First-principles data

1. YNbO4 (Cmmm): r²SCAN volume per atom 13.3 Å³ per atom [measured: YNbO4 (C2/c): volume = 12.36 Å³/atom (diffraction)]
2. hcp Mg (P63/mmc): LDA volume per atom 21.6 Å³ per atom [measured: volume = 23.24 Å³/atom (diffraction)]
3. Mo2GaC MAX phase (P63/mmc), [1-100] axis strained uniaxially by -1%: AM05 volume per atom 12.9 Å³ per atom
4. In3GaN4 (I-42m), +1% biaxial strain in the (001) plane: PET-MAD-S 1.6 (machine-learned potential) volume per atom 14.5 Å³ per atom
5. gray tin (Sn): GFN1-xTB (tight binding) volume per atom 34.4 Å³ per atom [measured: volume = 34.19 Å³/atom (diffraction)]
6. Pb4Se2STe (Cm), +2% uniaxial strain along [001]: PET-MAD-S 1.6 (machine-learned potential) volume per atom 30.4 Å³ per atom
7. HfGa2 (Cmcm): r²SCAN volume per atom 17.7 Å³ per atom [measured: HfGa2 (I41/amd): volume = 17.36 Å³/atom (diffraction)]
8. MgZr3Zn2NiAl2 (Amm2): HSE06 volume per atom 17.3 Å³ per atom
9. 2H-AlP, under 1 GPa: GFN1-xTB (tight binding) volume per atom 21.2 Å³ per atom
10. rhombohedral ScSbO3 (R3m): PET-OMat-S (machine-learned potential) volume per atom 15.2 Å³ per atom
11. Pb3Ge3Si2 (Pmm2): r²SCAN volume per atom 28.5 Å³ per atom
12. Ti2PtPd (Cmmm): r²SCAN volume per atom 15.3 Å³ per atom
13. ilmenite-type CaSnO3: PET-OMAD-S (machine-learned potential) volume per atom 13.3 Å³ per atom [measured: volume = 13.29 Å³/atom (diffraction)]
14. tetragonal Li2Pd3Zn (P4/mmm): HSE06 volume per atom 13.5 Å³ per atom
15. tetragonal NiPtAu8 (P4/m): HSE06 volume per atom 16.6 Å³ per atom
16. hexagonal Rb2Ag2SeTe (P-6m2): HISS volume per atom 32.5 Å³ per atom
17. Ti3MoCu2 (P4/mmm): r²SCAN+rVV10 volume per atom 14.7 Å³ per atom
18. Ag2YGaSe4 (I-4): PET-MAD-S 1.6 (machine-learned potential) volume per atom 27.5 Å³ per atom
19. tetragonal MnAlSi (I4mm): PET-OMat-S (machine-learned potential) volume per atom 12.2 Å³ per atom
20. tetragonal Cu2InGaSe4 (I-4): r²SCAN volume per atom 25.2 Å³ per atom
21. tetragonal TiNiSb (P4/nmm): LDA volume per atom 15.8 Å³ per atom [measured: TiNiSb (F-43m): volume = 16.92 Å³/atom (diffraction)]
22. monoclinic ZrSn2S2Se4 (C2/m), under 2 GPa: r²SCAN+rVV10+SOC volume per atom 23.8 Å³ per atom
23. tetragonal Rb2CrBr4 (I4/mmm): r²SCAN+rVV10 volume per atom 32.9 Å³ per atom
24. tetragonal SrAg2SiSe4 (I-42m): r²SCAN+rVV10 volume per atom 24.6 Å³ per atom
25. Ag2Al2SeS3 (C2): MS2 volume per atom 21.8 Å³ per atom
26. tetragonal Hg2Zn2SeTe3 (P-4m2): GGA-PBEsol volume per atom 29.6 Å³ per atom
27. tetragonal Sr2PdAuN (P4/mmm): HSE06 volume per atom 22.6 Å³ per atom
28. trigonal In3N2P (P3m1), [11-20] axis strained uniaxially by +3%: r²SCAN+D4 volume per atom 18.6 Å³ per atom
29. tetragonal MgZn4O5 (I4/m): N12 volume per atom 9.5 Å³ per atom
30. rutile CrO2: GGA-PBEsol (remark: not the ground state) volume per atom 9.3 Å³ per atom [measured: volume = 9.50 Å³/atom (diffraction)]
31. CsLi2P (R-3m): AM05 volume per atom 25.4 Å³ per atom
32. LaInS2 (R-3m): PET-OMAD-S (machine-learned potential) volume per atom 27.1 Å³ per atom